DFT results

We ran HISS+SOC on Cs3Sc2AlSb3H3 (space group R3) and found that its calculated minimum direct energy gap is 2.410 eV.

We ran evGW0@r2SCAN on Ca2PF (space group Pmmn) (+2% biaxial strain in the (001) plane) and found that its calculated minimum direct energy gap is 2.778 eV.

When Lu2Si2O7 (space group Fd-3m) is calculated with HISS+SOC, the calculated minimum direct energy gap is 8.095 eV. Experimentally, Lu2Si2O7 (C2/m) has an optical gap of 7.15 eV (10 K, exciton peak in synchrotron VUV luminescence excitation).

We ran SOGGA11 on HfSSe (space group P3m1) (+2% biaxial strain in the (0001) plane, other dimensions held) and found that its calculated minimum direct energy gap is 1.477 eV.

We ran B3LYP on In3GaAlN5 (space group R3m) and found that its calculated minimum direct energy gap is 1.583 eV.

We ran r2SCAN0 on CsSiS3 (space group P-1) (-1.5% uniaxial strain along [100]) and found that its calculated minimum direct energy gap is 4.349 eV.

When PtSeSO8 (space group Cm) (+0.8% biaxial strain in the (010) plane) is calculated with rev-vdW-DF2, the calculated minimum direct energy gap is 1.833 eV.

When Na3LiSr2O4 (space group Cm) (-1% biaxial strain in the (100) plane) is calculated with RS-DDH, the calculated minimum direct energy gap is 5.692 eV.

When In2AlGaB2N6 (space group P1) is calculated with TASK, the calculated minimum direct energy gap is 2.942 eV.

We ran HISS on KMg2Cd2P3 (space group R-3m) and found that its calculated minimum direct energy gap is 1.820 eV and its hole effective mass (harmonic mean over directions) is 0.230 m_0.

We ran hybrid DFT (HSE06) on BaTa2As2O11 (space group R-3m) (+2.4% biaxial strain in the (11-20) plane) and found that its calculated minimum direct energy gap is 4.334 eV.

When KAg2YCl6 (space group R-3) is calculated with hybrid DFT (HSE06), the calculated minimum direct energy gap is 4.793 eV.

We ran TASK on MgAl2SnO6 (space group R3) (+1% biaxial strain in the (0001) plane) and found that its calculated minimum direct energy gap is 5.011 eV.

We ran hybrid DFT (HSE06) on Cd3SeTe2 (space group P-4m2) and found that its calculated minimum direct energy gap is 1.353 eV.

When palmierite-type Ba3P2O8 is calculated with HISS, the calculated minimum direct energy gap is 7.928 eV.

When mercury(II) molybdate (space group C2/c) (+2.4% uniaxial strain along [100]) is calculated with hybrid DFT (HSE06), the calculated minimum direct energy gap is 3.638 eV.

We ran B3LYP on C5P4 (space group R3c) (at 0.5 GPa) and found that its calculated minimum direct energy gap is 3.841 eV.

We ran SOGGA11-X on tungsten dioxide (space group R3m) and found that its calculated minimum direct energy gap is 4.002 eV.

When AlB3AsSb3 (space group Pmm2) is calculated with DFT-PBEsol, the calculated minimum direct energy gap is 0.509 eV.

When GaAlAs2 (space group Cm) is calculated with hybrid DFT (HSE06), the calculated minimum direct energy gap is 1.732 eV.

We ran hybrid DFT (HSE06) on KInCl2 (space group R-3m) and found that its calculated minimum direct energy gap is 2.184 eV.

We ran GLLB-SC on Rb2PdAsP (space group P21/m) (-2.4% biaxial strain in the (001) plane) and found that its calculated minimum direct energy gap is 2.061 eV.

When weberite strontium pyroantimonate (-0.8% biaxial strain in the (001) plane) is calculated with hybrid DFT (HSE06), the calculated minimum direct energy gap is 3.766 eV.

We ran WC on BiSbV2O8 (space group P2) (+1.5% biaxial strain in the (100) plane) and found that its calculated minimum direct energy gap is 2.401 eV.